Calculated properties

* BaHfIrAl intermetallic [F-43m]: GGA-PBEsol single-crystal elastic constant C11 158.7 GPa, single-crystal elastic constant C12 86.88 GPa, single-crystal elastic constant C44 -1.12 GPa, median optical transition energy 1.561 eV
* Fr2KScI6 (francium potassium scandium iodide) [Fm-3m]: HISS calculated minimum direct band gap 4.032 eV
* In3GaAsPSb2 [Cm], -1.5% biaxial strain in the (001) plane, other dimensions held: PET-OMAD-S (machine-learned potential) frequency of the lowest Γ-point optical mode (negative values denote imaginary frequencies) 30.46 cm-1
* PtZn5 intermetallic [P2/m]: GGA-PBEsol mean atomic volume 14 Å^3/atom
* AsPO4 [Cmcm]: PBEsol+D3 mean atomic volume 12 Å^3/atom [experiment: AsPO4 (Pnma): volume = 12.71 Å³/atom (diffraction)]
* BaSrPdSi (barium strontium palladium silicide) [R3m]: r2SCAN+SOC E_f -0.6 eV/atom
* Sn3PbF4Br4 [Cm]: r2SCAN+rVV10 E_f -1.8 eV/atom
* CaMnTe2O8 [C2/m]: HSE mean atomic volume 14 Å^3/atom
* ScTi3 intermetallic [P63/mmc]: r²SCAN mean atomic volume 19 Å^3/atom
* AsSBr [P21/m]: rVV10 mean atomic volume 26 Å^3/atom
* Cd4S3Se [R3m]: r2SCAN+rVV10 mean atomic volume 26 Å^3/atom
* KTaAs2 (potassium tantalum arsenide) [I-42d], +0.8% (001) biaxial strain: GW (G0W0 from HSE06) calculated bandgap 1.1 eV
* RbKLi2Se2 [P4mm], +1.5% biaxial strain in the (110) plane: LDA frequency of the lowest Γ-point optical mode (negative values denote imaginary frequencies) 76.62 cm-1, average electronic part of the relative permittivity 4.243, direction-averaged n(0) 2.060
* KCu3S2 (potassium copper sulfide) [P-3m1]: r²SCAN frequency of the lowest Γ-point optical mode (negative values denote imaginary frequencies) 32.21 cm-1, direction-averaged lattice contribution to the thermal conductivity at 300 K 1.225 W/mK, κ_L (⊥ c, 300 K) 1.533 W/mK, lattice thermal conductivity parallel to c (300 K) 0.608 W/mK, isotropic average of the lattice thermal conductivity tensor at 300 K in the absence of isotopic disorder 1.230 W/mK
* fluorine (F) [Fmmm], under 3 GPa: rVV10 (remark: without LO-TO splitting) highest Γ-point phonon frequency 908 cm-1
* Rb2CN2 [C2/m]: LDA hole effective mass m_h* harmonically averaged over directions 2.388 m_0
* CdGaAsSe [R3m]: DD-RSH-CAM calculated bandgap 1.1 eV
* ScTi3Sb2P2 [P3m1]: HSE calculated bandgap 0.0 eV
* Li2Mg2TlGaO6 [C2], +0.75% (001) biaxial strain: GGA-PBEsol mean atomic volume 10 Å^3/atom
* Sc2Cd intermetallic [Cmcm]: r²SCAN mean density of states in a window of roughly ±0.2 eV centred on E_F 1.093 states/eV per atom
* antiperovskite Co3MgC: GGA-PBEsol mean density of states in a window of roughly ±0.4 eV centred on E_F 0.919 states/eV per atom, spin polarization near the Fermi level -27.52 %, largest local magnetic moment (spin contribution) 0.375 μ_B
* Rb2AuBi [Cmcm]: MACE-MPA-0 (machine-learned potential) compression modulus 15 GPa
* Al5Ge3 (aluminum germanide) [P1]: HSE (remark: doubtful: it relaxed to a cell whose proportions differ from the given one's by over 8%) calculated bandgap 0.0 eV
* WCo3Al2 intermetallic [P4/mmm]: GGA-PBEsol mean density of states in a window of roughly ±0.4 eV centred on E_F 0.537 states/eV per atom